Calculated properties

Crystal, Space group, System, Theory, Remark, Calculated energy band gap [eV], observed
monoclinic indium aluminum oxide (InAlO3), Cm, -, PBEsol, -, 2.0, -
trigonal WMoS3Se, P3m1, pressurized to 1 GPa, GW (G₀W₀@LDA), doubtful, 1.2, -
hexagonal tantalum vanadium nitride (TaVN2), P-6m2, (10-10)-plane biaxial strain: +1.2%, PBEsol, -, 0.0, -
rhombohedral cadmium indium gallium oxide (Cd2InGa3O8), R-3m, (0001)-plane biaxial strain: -1.2%, r2SCAN+D3(BJ), -, 1.9, -
Ga4SbN3, P-43m, -, PBEsol+D3, -, 0.0, -
tetragonal zirconium hafnium oxide (Zr3HfO8), P-4m2, -, PW91, -, 4.1, -
rhombohedral cesium indium niobium bromide (Cs4InNbBr12), R-3m, under uniaxial strain of +1.6% in the [11-20] direction, HSE06@PBE, -, 2.1, -
orthorhombic lithium tin oxide (Li2Sn2O5), Ccc2, under uniaxial strain of +1% in the [010] direction, PBE+D3(BJ), -, 2.0, -
tetragonal SnCO4, I-4, (001)-plane biaxial strain: +1.2%, r2SCAN, -, 3.2, -
hexagonal BiTeI, P63mc, -, HSEsol, -, 1.7, "BiTeI (trigonal polar layered, P3m1): band gap 0.36 eV (optical spectroscopy)"
Fe4N, Pm-3m, +0.5% uniaxial strain along [001], rSCAN, -, 0.0, -
orthorhombic silver zinc tin telluride (Ag2ZnSnTe4), Aem2, -, PBEsol, -, 0.0, -
orthorhombic iridium platinum silicide (IrPtSi2), Pmn21, under uniaxial strain of -2.25% in the [010] direction, LDA, -, 0.0, -
TaAsBr, -, sheet, MS2, -, 0.0, -
tetragonal Ge2CO2, I-4m2, -, GW (G₀W₀@PBEsol), -, 2.8, -
monoclinic Si11C, Cm, -, WC, -, 0.0, -